| Crystal | Space group | Case | experiment | Functional | Atomic volume [A^3/atom] |
|---|---|---|---|---|---|
| monoclinic La5Ga4 | C2/m, No. 12 | - | - | PBEsol | 26.8 |
| orthorhombic La2NiCuSi4 | Amm2, No. 38 | biaxially strained by -2.4% in the (001) plane | - | r2SCAN | 17.8 |
| monoclinic MgZnSi2P4O16 | C2/m, No. 12 | - | - | PBEsol | 10.2 |
| Nb2SC MAX phase | P63/mmc, No. 194 | - | - | r2SCAN | 13.8 |
| Ti2Cu3Ag3 | Pmm2 | - | - | PBEsol | 14.5 |
| monoclinic In2Ga2P3As | Pm, No. 6 | biaxially strained by -0.75% in the (001) plane | - | SevenNet-l3i5 (machine-learned potential) | 24.0 |
| rhombohedral ZnIn2SnO6 | R3, No. 146 | - | - | r2SCAN | 12.1 |
| half-Heusler LiInSn | - | - | volume = 24.80 Å³/atom (diffraction) | r2SCAN | 25.3 |